Computed values

[DFT (r2SCAN)] CuGaSeS (I2₁2₁2₁, no. 24): Debye average elastic wave velocity (vm) = 2.93 km s⁻¹, max. P-wave velocity VP over all directions = 5.31 km s⁻¹, speed of the slowest acoustic mode in its slowest direction = 2.07 km s⁻¹, polycrystalline specific acoustic impedance ρv_L = 25.0 MRayl, Cahill's glass limit of the phonon thermal conductivity at 300 K = 0.71 W m⁻¹ K⁻¹
[hybrid DFT (HSE06)] CuAl₃P₂Se₂ (Pmc2₁, no. 26), carriers: holes: mh* in the lightest direction (HSE06) = 0.36 m0, largest principal hole effective mass (HSE06) = 26.16 m0, assured hole DOS mass mdh calculated with the HSE06 hybrid functional = 1.38 m0, valence-band Nv*K* at the HSE06 level = 2.1, assured valence-band Fermi surface complexity factor Nv*K* from HSE06 = 2.1, HSE06 minimum direct VB1–VB2 splitting near the VBM = 0.24 eV
[DFT (r2SCAN)] Ti₇Pt₂C₆ (P-3m1, no. 164) (remark: with spin-orbit coupling): energy above the convex hull of competing phases = 54 meV/atom
[hybrid DFT (HSE06)] Tb₂GaAlO₆ (P2₁/c, no. 14) (remark: 4f levels left out): calculated lowest direct bandgap = 6.87 eV
[r²SCAN+rVV10, with faces that a learned potential relaxed and DFT didn't] CsPtCuC₄ (Cmme, no. 67): energy of formation of a 5 nm nanocrystal based on surface slabs optimised with an ML potential instead of DFT = 0.087 eV/atom
[DFT (r2SCAN)] Cu₅Si (C2/m, no. 12): atomic volume = 11.6 Å³/atom
[r²SCAN+rVV10] V₂O₃(SO₄)₂ (R32, no. 155): mass density = 3.29 g cm⁻³, cohesive energy per atom = 4.99 eV/atom
[r²SCAN0] Sr₁₆CuZr₇O₃₂ (P2/m, no. 10): calculated E_gap = 1.82 eV
[r²SCAN+rVV10] Cs₂NaGdH₄F₂ (I4/mmm, no. 139): shear elastic modulus = 17 GPa, Young's modulus of elasticity = 41 GPa
[r²SCAN+rVV10] Sn3S4 (P21): magnetic moment per atom = 0.00 μ_B/atom
[DFT (r2SCAN)] SrCa₂O₂(O₂) (P4/nmm, no. 129): shear elastic modulus = 62 GPa, Young's modulus of elasticity = 153 GPa
[DFT (r2SCAN)] HoCoC2 (Amm2) (remark: 4f moments left out): magnetic moment per atom = 0.00 μ_B/atom; vs experimental value: saturation moment per atom = 1.775 μB (2 K, spontaneous magnetisation along the easy a axis)
[DFT (r2SCAN)] LaNiGa2 (Cmcm): enthalpy of formation = -0.66 eV/atom
[DFT (r2SCAN)] Ta₄GeC₃ (R-3m, no. 166): enthalpy of formation = -0.60 eV/atom
[DFT (r2SCAN)] 1T-ZrS2 (P-3m1): calculated lowest direct bandgap = 2.00 eV
[DFT (r2SCAN)] NaLiSrGeO₄ (I-4, no. 82), (100)-oriented surface: adsorption energy of the undissociated H₂ molecule with the r²SCAN meta-GGA = -0.11 eV